Calculated properties

formula	symmetry	system	theory	remark	result	experimental value
C24H10F24N10Co2	P-1	-	r2SCAN+rVV10	-	formation enthalpy -0.8 eV/atom	-
orthorhombic MoTlOF2	Imma	ordered variant in Imma	PBEsol	-	mean atomic volume 14 Å3/atom	-
cubic Fe2Al3Sn	Fd-3m	-	BEEF-vdW	-	mean atomic volume 15 Å3/atom	-
D022 NbPd3	I4/mmm	-	r2SCAN	-	a-axis length 3.904 Å; unit-cell parameter c 8.034 Å; volumetric mass density 11.18 g/cc; mean NN distance 2.760 Å	a = 3.87, c = 7.96 Å (diffraction)
orthorhombic Ru2CoAgAl6	Amm2	-	PBEsol	-	mean atomic volume 14 Å3/atom	-
tetragonal Hf2RuPdBi2	I-42d	-	PET-MAD-S 1.6 (machine-learned potential)	-	Hill-averaged shear modulus GH 40.82 GPa; Young's modulus (Voigt–Reuss–Hill average) 110.6 GPa; elastic stiffness c11 180.8 GPa; elastic stiffness c12 99.82 GPa; elastic stiffness c13 97.57 GPa; elastic stiffness c33 189.6 GPa	-
orthorhombic Pd3Al	Cmmm	with the lattice vectors of Ni3Al	PBEsol	doubtful	⟨vF⟩ 5.140 10⁵ m/s	-
YbNi2As2	I4/mmm	+1% biaxial strain in the (100) plane	MS-B86bl	-	DOS near EF (about ±0.2 eV) 0.470 states/eV per atom; E_strained − E_unstrained 1.975 meV atom⁻¹; avg. in-plane stress (+ = tension) 2.173 GPa	-
tetragonal Sr2CoSbO6	I4/m	-	r2SCAN	not the ground state; doubtful	mean atomic volume 12 Å3/atom	-
tetragonal ordered MgSn0.5Si0.5N2	I-4	under biaxial strain of -4.5% in the (001) plane	PBEsol	-	E_strained − E_unstrained 26.47 meV atom⁻¹; avg. in-plane stress (+ = tension) -8.311 GPa	-
In2TiS3	P21/m	on the lattice of In2TiSe3	HSE06	-	calculated energy band gap 0.5 eV	-
monoclinic Cd3Sn2Se2Te3	C2/m	-	PET-OMat-S (machine-learned potential)	-	bulk modulus B0 30 GPa	-
monoclinic C6H4INO	P2_1	-	rVV10	doubtful	electron effective mass 2.38 mₑ	-
monoclinic rubidium hydroselenide (RbHSe)	P2_1/m	-	RPA@r2SCAN	doubtful: it includes the strain energy of another functional's geometry	formation enthalpy -0.8 eV/atom	-
tetragonal CrMnAl	I4mm	-	r2SCAN	-	elastic stiffness c13 147.1 GPa; elastic stiffness c33 325.2 GPa; elastic stiffness c44 153.9 GPa; Poisson's ratio (Hill) 0.229; polycrystalline longitudinal elastic wave velocity vl 8.040 km/s; polycrystalline transverse sound velocity 4.768 km/s	-
trigonal InAlWS6	P-31c	-	r2SCAN	-	volumetric mass density 4.764 g/cc; mean NN distance 2.404 Å; a-axis length 6.147 Å; unit-cell parameter c 11.04 Å; average nearest-neighbor distance at the 2-coordinate S site 2.374 Å	-